First-principles data

## zinc-blende CdO, (1 1 0) face, 7.2 Å film
DFT-r2SCAN results
computed bandgap energy: 0.87 eV
experiment: bulk CdO (rocksalt, Fm-3m): band gap 0.84 eV (300 K, indirect)

## La2Sb [I4/mmm]
DFT-PBE results
N(E) within ~0.2 eV of EF: 1.324 states/eV per atom

## cubic Laves phase ScNi2, neutral vacancy on the scandium sublattice, 24-atom cell
DFT-r2SCAN results
avg. 1NN radial relaxation around the defect (+ outward, − inward): -0.059 Å
maximum atomic displacement in the host lattice: 0.485 Å

## ZrN [P6_3/mmc], (10-10) face, 5.5 Å film
DFT (LDA) results
N(E) within ~0.2 eV of EF: 0.425 states/eV per atom

## In3P2As [I-4m2], (1 0 0) face, 8.5 Å film
HSE03 results
electron affinity χ: 3.85 eV

## alpha-Pt2Si, (1 0 0) face, 4.0 Å film
WC results
N(E) within ~0.2 eV of EF: 0.483 states/eV per atom

## A15 Nb3Pb [Pm-3n]
PET-MAD-S 1.6 (machine-learned potential) results
V/N: 19.3 Å^3/atom
experiment: volume 18.30 Å³/atom (diffraction)

## α-CaH2, (1 0 0) face, 8.9 Å film
DFT-PBE results
E_surf: 0.54 J m-2